Task: estimate the r2SCAN meta-GGA result for PbTiO2Te [I4mm] (at 5 GPa).
Answer: atomic volume 16.8 Å³/atom

Task: estimate the PBE+D3(BJ) result for ordered WS1.25Se0.75 [Pm] ((001) plane strained biaxially by +2%).
Answer: atomic volume 18.9 Å³/atom

Q: What does DFT (PBE) give for Zn2MgO3 [Cm]?
A: The atomic volume is 12.3 Å³/atom.

Task: estimate the PBE+D3(BJ) result for ordered WS0.25Se1.75 [Pm] ((001) plane strained biaxially by +1%).
Answer: atomic volume 19.9 Å³/atom

Q: What does DFT (PBEsol) give for Ti3Ba4O10 [Cmce] (ε_[010] = -1.5%, uniaxial)?
A: The atomic volume is 13.5 Å³/atom.

Task: estimate the DFT (PBEsol) result for Al2GaAs3 [P3m1].
Answer: atomic volume 22.8 Å³/atom

When unstrained SiC (24-layer polytype, R3m) is measured, the volume is 10.37 Å³/atom (diffraction).
Q: What does DFT (PBEsol) give for 4H-SiC [P63mc] ((0001) plane strained biaxially by -1.5%)?
A: The atomic volume is 10.1 Å³/atom.

Task: estimate the MACE-MPA-0+D3(BJ) (machine-learned potential) result for ZrCaNa2O4 [P1].
Answer: atomic volume 13.0 Å³/atom